DFT results

In$_{2}$Ga$_{3}$As$_{3}$Bi$_{2}$ (R3m) | DFT-r2SCAN | lowest optical phonon at the zone centre (negative if imaginary) 22.43 cm⁻¹
Hf$_{3}$Ga (Pm$\bar{3}$n) | MS2 | density of states within about 0.2 eV of the Fermi level 0.859 states/eV per atom
CsCaBrCl$_{2}$ (P4/mbm) | DFT-PBEsol | transverse speed of sound in a polycrystal 1.956 km/s | elastic Debye temperature 204.1 K
Sc$_{2}$SbTe (R3m) | mBEEF | volume 25.7 Å³ per atom
trilead tetraoxide (Pbam) | SevenNet-0 (machine-learned potential) | volume 18.0 Å³ per atom [experimental value: Pb3O4 (P42/mbc): volume 18.20 Å³/atom (293 K, diffraction)]
CuIrNi2Al4 (Pmm2) | DFT-PBEsol | energy of formation -0.62 eV per atom
CaMgS$_{2}$ (P4/mmm) | WC | theoretical smallest direct gap 2.223 eV
LiZn$_{2}$GaS$_{4}$ (I$\bar{4}$2m) | SevenNet-l3i5 (machine-learned potential) | lowest optical phonon at the zone centre (negative if imaginary) 95.40 cm⁻¹
WPt$_{2}$ (Immm), under 4 GPa | DFT-r2SCAN (remark: without LO-TO splitting) | top optical phonon 193 cm⁻¹
CaMg$_{2}$Ag$_{4}$ (I4/mmm) | DFT-PBEsol | volume 19.7 Å³ per atom
TiSTe (P$\bar{3}$m1) | optB88-vdW | density of states within about 0.2 eV of the Fermi level 0.546 states/eV per atom
ReCu4In (F-43m) | DFT-r2SCAN | shear modulus (Hill average) 57.22 GPa | Young's modulus (Hill average) 155.2 GPa | elastic constant C11 238.4 GPa | elastic constant C12 150.0 GPa | elastic constant C44 67.99 GPa | Poisson's ratio (Hill average) 0.356
Au$_{2}$PtIn (I4/mmm) | DFT-HSE06 (remark: doubtful: it includes the strain energy of another functional's geometry) | energy of formation -0.26 eV per atom
TaNb5S6 (P-31m) | PET-OMat-S (machine-learned potential) | shear modulus (Hill average) 100.8 GPa | Young's modulus (Hill average) 253.8 GPa | highest zone-centre vibration of the computed cell 377.4 cm⁻¹ | energy of mixing from NbS and TaS in the P63/mmc structure -1.492 meV/atom | Poisson's ratio (Hill average) 0.259 | longitudinal speed of sound in a polycrystal 6.463 km/s
YInP$_{2}$O$_{8}$ (I$\bar{4}$m2) | DFT-r2SCAN | energy of formation -2.80 eV per atom
In3BSbPAs2 (Cm) | DFT-r2SCAN | energy of formation -0.02 eV per atom
ZnHfO$_{3}$ (R3c), +1.5% strain applied along the [1$\bar{1}$00] axis | HSE06+BSE | refractive index at 589 nm with excitons 2.176
AuCu4 (I4/m) | DFT-HSE06 | volume 13.2 Å³ per atom
TiNi2As2 (P-3m1) | PBEsol+DMFT | largest lasting moment of a d shell in the paramagnet 0.142 μB | largest instantaneous moment of a d shell 1.590 μB | mass enhancement of the quasiparticles 1.284
Mn2B2Si (Cmmm), -2.4% biaxial strain in the (001) plane, other dimensions held | DFT-r2SCAN | density of states within about 0.2 eV of the Fermi level 0.343 states/eV per atom | energy relative to the unstrained cell 24.92 meV/atom | mean in-plane stress, positive in tension -21.07 GPa
Mg2AlSi (Amm2) | DFT-PBEsol (remark: without LO-TO splitting) | top optical phonon 380 cm⁻¹
CsZn4BiAs2 (P4/mmm), +1% uniaxial strain along [001] | PET-OMat-S (machine-learned potential) (remark: without LO-TO splitting) | top optical phonon 205 cm⁻¹
BaCaScNbO$_{6}$ (F$\bar{4}$3m) | DFT-HSE06 | theoretical band gap 4.25 eV
Sb$_{2}$GaN$_{2}$As (P3m1), at the lattice parameters of In$_{2}$GaN$_{2}$As | LDA+SOC | density of states within about 0.2 eV of the Fermi level 0.387 states/eV per atom
AlHF$_{2}$ (C2/c) | DFT-r2SCAN | mean distance from H to its 2 nearest neighbours 1.675 Å | mean distance from F to its 2 nearest neighbours 1.808 Å
CaCuP (P6$_{3}$/mmc) | DFT-HSE06 | lowest optical phonon at the zone centre (negative if imaginary) 102.1 cm⁻¹
ScB2 (P6/mmm), on the lattice of AlB2 | DFT-PBEsol | bulk modulus 337 GPa
In$_{3}$Al$_{2}$P$_{3}$As$_{2}$ (R3m) | DFT-PBEsol | hole mass (harmonic mean over directions) 0.168 m_e
Mg$_{2}$Ti$_{4}$CN (P$\bar{3}$m1) | DFT-HSE06 | density of states within about 0.2 eV of the Fermi level 0.437 states/eV per atom
YAg (P6$_{3}$/mmc) | DFT-r2SCAN (remark: doubtful) | mean Fermi velocity 4.480 10⁵ m/s
Ca10CuAg (I4/mmm), +2.4% biaxial strain in the (110) plane | DFT-r2SCAN | density of states within about 0.4 eV of the Fermi level 0.984 states/eV per atom | energy relative to the unstrained cell 6.192 meV/atom | mean in-plane stress, positive in tension 1.086 GPa
HfZr$_{2}$S$_{6}$ (C2/m) | r2SCAN+D3(BJ)-ATM (remark: doubtful: it includes the strain energy of another functional's geometry) | energy of mixing from ZrS2 and HfS2 in the C2/m structure -0.209 meV/atom